Computed values

We ran WC on trigonal MoWSi2C4 [P3m1] and found that its calculated bandgap is 0.00 eV.
We ran HSE06+D3 on monoclinic Sc2BiSbSe6 [Cm] (remark: doubtful: the k-points may have missed a band edge, or a crossing of bands) and found that its calculated bandgap is 1.47 eV.
When triclinic Na3Cu3As2Se2S6 [P1] (on the lattice of Na3Cu3P2Se2S6) is calculated with DFT-HSE06, the calculated lowest direct band-gap energy E_dir is 2.055 eV.
As measured, ScP (Fm-3m) has a volume of 18.74 Å³/atom (diffraction). We ran rev-vdW-DF2 on rock-salt ScP and found that its average volume per atom is 18.5 A^3/atom.
When rhombohedral Sc6WO12 [R-3] (at 3 GPa) is calculated with DFT-PBEsol (remark: doubtful), the average electron effective mass is 3.93 m_0.
Measurements on ScMnGe (P-62m) find a = 6.677 Å. When hexagonal ScMnGe [P-62m] is calculated with DFT-r2SCAN, the lattice constant a is 6.844 angstrom, the c-axis lattice parameter is 3.881 angstrom, the crystal density is 5.460 g/cm³, the mean distance to the closest neighbouring atom is 2.665 angstrom and the minimum nearest-neighbour distance for Mn is 2.586 angstrom.
When orthorhombic LuSe2 [Pmmn] (+3% uniaxial strain along [100]) is calculated with DFT-PBEsol (remark: doubtful: the cells may differ in a second way, such as a distortion that only some of them made, so their differences needn't come from the stated change), the calculated bandgap is 0.00 eV.
When cubic ScOs2 [Fd-3m] is calculated with DFT (LDA), the average volume per atom is 16.1 A^3/atom.
We ran GLLB-SC on calcite-type InBO3 and found that its hole effective mass m_h* harmonically averaged over directions is 1.556 m_0.
We ran SCAN+rVV10 on tetragonal ScMnAsO [P4/nmm] (spins parallel) (remark: doubtful) and found that its total magnetic moment per atom is 0.49 μB/atom.
When orthorhombic Cd2SiO4 [Pbam] is calculated with DFT-r2SCAN, the crystal density is 6.913 g/cm³, the mean distance to the closest neighbouring atom is 1.939 angstrom, the lattice constant a is 5.449 angstrom, the b-axis lattice constant is 9.587 angstrom, the c-axis lattice parameter is 2.915 angstrom and the average nearest-neighbor distance at the 6-coordinate Si site is 1.844 angstrom.
We ran PET-MAD-S 1.6 (machine-learned potential) on Ti3WCu2 [P4/mmm] and found that its polycrystalline shear modulus in the Voigt-Reuss-Hill approximation is 36.91 GPa, its E_VRH is 101.5 GPa, its C11 is 164.7 GPa, its C12 is 137.5 GPa, its C13 is 117.6 GPa and its C33 is 150.1 GPa.
We ran MACE-MPA-0 (machine-learned potential) on monoclinic Rh3VAs4 [Pm] (remark: without LO-TO splitting) and found that its highest phonon wavenumber at q = 0 (without LO–TO splitting) is 253 cm⁻¹.
When monoclinic SnMo2S4Te2 [Cm] is calculated with DFT-r2SCAN, the density of states N(E) averaged over approximately E_F ± 0.2 eV is 0.131 states/eV per atom.
We ran DFT-r2SCAN on Rb3CrO8 [I-42m] (on the lattice of K3CrO8) and found that its total magnetic moment per atom is 0.08 μB/atom.
When trigonal MgPb3Sn2S6 [P3m1] is calculated with SG4, the average volume per atom is 23.5 A^3/atom.